Comparing methods with experiment: volume

### BaHgSe2 (Pmc21)
| source | value | notes |
|---|---|---|
| DFT (PBEsol) | 30.25 Å³/atom | calculated |
| DFT (PBE) | 32.38 Å³/atom | calculated |
| DFT-LDA | 29.11 Å³/atom | calculated |
| HSE06 hybrid DFT | 31.79 Å³/atom | calculated |
| PBE0 | 31.83 Å³/atom | calculated |
| expt. | 30.76 Å³/atom | 153 K, diffraction |

### C7H5LaO7S (P-1)
| source | value | notes |
|---|---|---|
| r2SCAN+rVV10 | 10.91 Å³/atom | calculated |
| expt. | 11.18 Å³/atom | 293 K, diffraction |

### TlCuThSe3 (Cmcm)
| source | value | notes |
|---|---|---|
| r2SCAN meta-GGA | 27.81 Å³/atom | calculated |
| DFT (PBEsol) | 26.41 Å³/atom | calculated |
| DFT (PBE) | 28.4 Å³/atom | calculated |
| HSE06 hybrid DFT | 28.06 Å³/atom | calculated |
| MACE-MPA-0 (machine-learned potential) | 28.47 Å³/atom | calculated |
| expt. | 26.79 Å³/atom | 100 K, diffraction |

### Eu2Os3B5 (C2)
| source | value | notes |
|---|---|---|
| PBE+U | 14.64 Å³/atom | calculated |
| r2SCAN meta-GGA | 14.26 Å³/atom | calculated |
| DFT (PBE) | 14.38 Å³/atom | calculated |
| expt. | 14.34 Å³/atom | diffraction |

### TlCu5V3O13 (P-1)
| source | value | notes |
|---|---|---|
| r2SCAN meta-GGA | 12.1 Å³/atom | calculated |
| r2SCAN+U | 12.18 Å³/atom | calculated |
| expt. | 12.24 Å³/atom | diffraction |

### C4H6N2S3 (P21/c)
| source | value | notes |
|---|---|---|
| rVV10 | 12.09 Å³/atom | calculated |
| HSE06+D3 | 12.66 Å³/atom | calculated |
| PET-MAD-S 1.6+D3(BJ) (machine-learned potential) | 12.32 Å³/atom | calculated |
| expt. | 12.83 Å³/atom | 295 K, diffraction |

### LiC5H3O4N2·H2O (P1)
| source | value | notes |
|---|---|---|
| HSE06 hybrid DFT | 10.76 Å³/atom | calculated |
| r2SCAN meta-GGA | 9.65 Å³/atom | calculated |
| r2SCAN+rVV10 | 9.12 Å³/atom | calculated |
| HSE06+D3 | 9.49 Å³/atom | calculated |
| expt. | 9.52 Å³/atom | 110 K, diffraction |

### kröhnkite-type Na2Cd(SO4)2·2H2O
| source | value | notes |
|---|---|---|
| r2SCAN+rVV10 | 10.44 Å³/atom | calculated |
| r2SCAN meta-GGA | 10.7 Å³/atom | calculated |
| expt. | 10.84 Å³/atom | diffraction |

### C6H10MnN8O (P-1)
| source | value | notes |
|---|---|---|
| r2SCAN+rVV10 | 9.63 Å³/atom | calculated |
| expt. | 10.19 Å³/atom | 100 K, diffraction |

### C8H9IO2 (Cmc21)
| source | value | notes |
|---|---|---|
| r2SCAN+rVV10 | 10.72 Å³/atom | calculated |
| expt. | 11.51 Å³/atom | 296 K, diffraction |

### Chevrel-phase BaMo6S8
| source | value | notes |
|---|---|---|
| PET-OMat-S (machine-learned potential) | 20.15 Å³/atom | calculated |
| DFT (PBEsol) | 18.8 Å³/atom | calculated |
| DFT (PBE) | 20.03 Å³/atom | calculated |
| r2SCAN meta-GGA | 20.11 Å³/atom | calculated |
| MACE-MPA-0 (machine-learned potential) | 19.99 Å³/atom | calculated |
| expt. | 19.54 Å³/atom | 177 K, diffraction |

### C2H4F2O6Pb2S2 (C2/c)
| source | value | notes |
|---|---|---|
| r2SCAN+rVV10 | 11.88 Å³/atom | calculated |
| expt. | 11.99 Å³/atom | 100 K, diffraction |

### ZrPd3Si3 (Cmcm)
| source | value | notes |
|---|---|---|
| r2SCAN meta-GGA | 15.07 Å³/atom | calculated |
| DFT (PBE) | 15.33 Å³/atom | calculated |
| expt. | 14.91 Å³/atom | 295 K, diffraction |

### Rb2PbO3 (Pnma)
| source | value | notes |
|---|---|---|
| MACE-MPA-0+D3(BJ) (machine-learned potential) | 20.44 Å³/atom | calculated |
| r2SCAN meta-GGA | 20.37 Å³/atom | calculated |
| DFT (PBEsol) | 20.09 Å³/atom | calculated |
| HSE06 hybrid DFT | 20.48 Å³/atom | calculated |
| expt. | 20.16 Å³/atom | diffraction |

### LiIn (Fd-3m)
| source | value | notes |
|---|---|---|
| vdW-DF-cx | 19.82 Å³/atom | calculated |
| DFT (PBEsol) | 19.46 Å³/atom | calculated |
| DFT (PBE) | 20.49 Å³/atom | calculated |
| HSE06 hybrid DFT | 19.79 Å³/atom | calculated |
| PBE0 | 19.66 Å³/atom | calculated |
| expt. | 19.53 Å³/atom | diffraction |

### Na3Mg(CO3)2Cl (Fd-3)
| source | value | notes |
|---|---|---|
| r2SCAN meta-GGA | 13.19 Å³/atom | calculated |
| expt. | 13.39 Å³/atom | diffraction |